Simulation summary

DFT (r2SCAN) gives monoclinic WO$_{3}$ (space group P2$_{1}$/c) (ε_[010] = +3%, uniaxial) (remark: doubtful: the cells may differ in a second way, such as a distortion that only some of them made, so their differences needn't come from the stated change) a lowest zone-center optical phonon frequency (negative if imaginary) of 38.19 cm-1.
PET-MAD-S 1.6 (machine-learned potential) gives Cd$_{2}$AsI (space group I$\bar{4}$2d) an atomic volume of 34.1 Å^3/atom.
PET-OMAD-S+D3(BJ) (machine-learned potential) gives ordered In$_{0.25}$Ga$_{0.5}$Al$_{0.25}$As$_{0.25}$Sb$_{0.75}$ (space group Cm) a shear modulus (VRH average) of 26.03 GPa, a Hill Young's modulus E$_{H}$ of 67.52 GPa, a highest zone-center phonon frequency of the computed cell of 342.6 cm-1, a formation energy referenced to the Cm phases of Ga$_{3}$AlAsSb$_{3}$ and In$_{3}$AlAsSb$_{3}$ of -8.856 meV per atom, a Poisson's ratio (Voigt–Reuss–Hill average) of 0.297 and a calculated Vickers hardness (empirical relation) of 3.931 GPa.
optB86b-vdW predicts that CuTi (space group P2$_{1}$/m) (in the unit cell of TiPt) has a density of states within about 0.2 eV of the Fermi energy of 1.204 states/eV per atom, an average v$_{F}$ of 2.596 10⁵ m/s, a near-E$_{F}$ spin polarization of 5.07 % and a largest on-site spin moment of 0.211 μB.
DD-RSH-CAM gives BeCa$_{2}$N$_{2}$ (space group I4/mmm) a calculated lowest direct band-gap energy E$_{dir}$ of 2.599 eV.
DFT (r2SCAN) predicts that Al$_{2}$In$_{4}$PAs$_{5}$ (space group P3m1) has a lowest zone-center optical phonon frequency (negative if imaginary) of 31.70 cm-1, a κ$_{l}$,avg (300 K) of 18.74 W/(m·K), a κ$_{L}$ (⊥ c, 300 K) of 21.80 W/(m·K) and an average lattice thermal conductivity of the isotopically pure crystal at room temperature of 18.77 W/(m·K).
DFT (PBEsol) gives MnPt (space group P4/mmm) (+1.6% uniaxial deformation along [001], cell otherwise fixed) (remark: doubtful: the run may have ended in a false, metastable or unconverged electronic or spin state) a density of states within about 0.4 eV of the Fermi energy of 0.623 states/eV per atom, a highest zone-center phonon frequency of the computed cell of 224.6 cm-1 and a largest on-site spin moment of 3.541 μB. When unstrained MnPt (P4/mmm) is measured, the ordered moment is 4.3 μB (for Mn, at room temperature).
MACE-MPA-0 (machine-learned potential) gives Al$_{2}$ZrSrBa$_{2}$O$_{9}$ (space group P$\bar{3}$m1) a shear modulus (VRH average) of 68.41 GPa, a Hill Young's modulus E$_{H}$ of 176.8 GPa, a C$_{11}$ of 238.5 GPa, a C$_{12}$ of 96.66 GPa, a C$_{13}$ of 94.83 GPa and a C$_{33}$ of 230.3 GPa.
SCAN+rVV10 predicts that Nb3MoSi2Ge2 (space group Pmm2) has a ΔE$_{f}$ of -0.26 eV per atom.
DFT (r2SCAN) predicts that Li$_{2}$RbBN$_{2}$ (space group I4/mmm) has an electron effective mass m* of 0.53 m_0.
DFT (PBEsol) gives AlSnMn (space group P4$_{2}$/mmc) a polycrystalline transverse sound velocity of 3.113 km/s and an elastic Debye temperature θ$_{D}$ of 394.7 K.
PET-OMat-S (machine-learned potential) gives In4GaP4Bi (space group Imm2) an atomic volume of 27.6 Å^3/atom.